A neutral Li interstitial in Y6VO12 (R-3) (38-atom cell) was studied in BLYP+U, where its density of states within about 0.4 eV of the Fermi level equals 0.517 states/eV per atom. Within DFT (r2SCAN), the point defect In_{Ga} in copper(I) gallium oxide (Pna2_1) (6.25% In) is found to have a lattice constant a of 5.382 Å, a lattice constant b of 6.495 Å, a lattice constant c of 5.444 Å, a mean distance from the doped site to its 4 nearest neighbours of 2.080 Å and a change in volume per atom of 1.087 %. The point defect Bi_{Sr} in distrontium stannate (P4_2/ncm) (1 in 8) was studied in DFT-PBEsol, where its theoretical widest gap near the Fermi level equals 2.412 eV and its theoretical gap between filled and empty levels equals 0.000 eV. Measurements on undoped Sr2SnO4 (Cmce) find an optical gap of 4.6 eV (roughly, at an unstated temperature, by optical absorption). Within BLYP, L12 NbRu3 (Pm-3m) is found to have a density of states within about 0.4 eV of the Fermi level of 1.125 states/eV per atom. Within DFT-PBEsol, the (001) facet of Zr2N (I4_1/amd) (4.8 Å film) is found to have a density of states within about 0.2 eV of the Fermi level of 0.603 states/eV per atom. The point defect Nb_{Zr} in WZrO4 (I4_1/amd) (1 in 4) was studied in DFT (r2SCAN), where its substitution energy equals 3.35 eV. Within PET-OMat-S (machine-learned potential), the point defect V_{P}× (next to 2 Nb, 3 Ta and 1 W) in WNbTa4P6 (Imm2) (36-atom cell, from the pure elements) is found to have a formation energy of 3.97 eV. Within HSE03, the (100) facet of Ni2ScP2 (I4/mmm) (7.4 Å film) is found to have a theoretical band gap of 0.00 eV.